Task: estimate the r2SCAN+SOC result for C15 TaV2 (space group Fd-3m).
Answer: atomic volume 14.9 A^3/atom
Experimentally, TaV2 (Fd-3m) has a volume of 15.29 Å³/atom (diffraction).

Q: What does r2SCAN give for AlCoRh2(11-20) (space group P3m1, #156) (6.7 Å film)?
A: The WF is 4.42 eV.

Task: estimate the HSE06 result for MnTlCs2Cl6 (space group Fm-3m, #225).
Answer: DOS near EF (about ±0.4 eV) 0.142 states/eV per atom, spin polarization P close to the Fermi level 85.91 % and largest local spin magnetic moment μ_spin 4.250 Bohr magnetons

Q: What does r2SCAN give for Zn incorporated on the W sublattice in WHfSi (space group Pnma, #62) (1 in 8)?
A: The DOS near EF (about ±0.4 eV) is 0.367 states/eV per atom.

Q: What does HSE06 give for the (11-20) surface of Al5P2As2Sb (space group R3m) (6.0 Å film)?
A: The VBM depth below vacuum is 5.55 eV.

Q: What does HSE12s give for In4AuSb (space group R-3m, #166)?
A: The computed band-gap energy is 0.00 eV.

Q: What does TM give for Pb incorporated on the In sublattice in In3RhLa3Si2 (space group P31m, #157) (1 in 9) (remark: doubtful: it includes the strain energy of another functional's geometry)?
A: The energy of substitution is 0.56 eV.

Q: What does r2SCAN give for Cu incorporated on the Al sublattice in sodalite-type Al6Ca4O13 (1 in 12)?
A: The energy of substitution is 7.62 eV.

Q: What does r2SCAN give for Ni3Rh(0001) (space group P63/mmc, #194) (4.1 Å film)?
A: The DOS near EF (about ±0.2 eV) is 1.087 states/eV per atom, the spin polarization P close to the Fermi level is -71.45 % and the largest local spin magnetic moment μ_spin is 0.981 Bohr magnetons.

Task: estimate the GW (G0W0@PBEsol) result for the (10-10) surface of KRhSe2 (space group P-3m1) (13.2 Å film).
Answer: computed band-gap energy 1.25 eV

Q: What does PET-OMAD-S (machine-learned potential) give for IrY3 (space group Pnma, #62)?
A: The atomic volume is 25.9 A^3/atom.

Q: What does r2SCAN+rVV10 give for the (010) surface of Y3Sc7 (space group C2/m) (7.0 Å film)?
A: The γ_surf is 1.25 J m-2.

Q: What does PBEsol give for AgPd2La3 (space group R-3c, #167)?
A: The lowest zone-centre optic mode frequency (negative when imaginary) is 45.21 cm-1.

Q: What does Stillinger-Weber (force field) give for Hg5S2Se2Te (space group I-4m2, #119)?
A: The G_VRH is 18.29 GPa, the Young's modulus (Voigt–Reuss–Hill average) is 49.31 GPa, the C11 is 76.93 GPa, the C12 is 37.38 GPa, the C13 is 46.04 GPa and the C33 is 74.34 GPa.

Q: What does r2SCAN give for Sr6Co2C6P5N (space group Pm)?
A: The E_mix (ref. Sr3CoC3N3 and Sr3CoC3P3, both P63/m) is 8.500 meV per atom.

Task: estimate the HISS result for AlRuNbMg(110) (space group F-43m, #216) (17.7 Å film).
Answer: computed band-gap energy 0.00 eV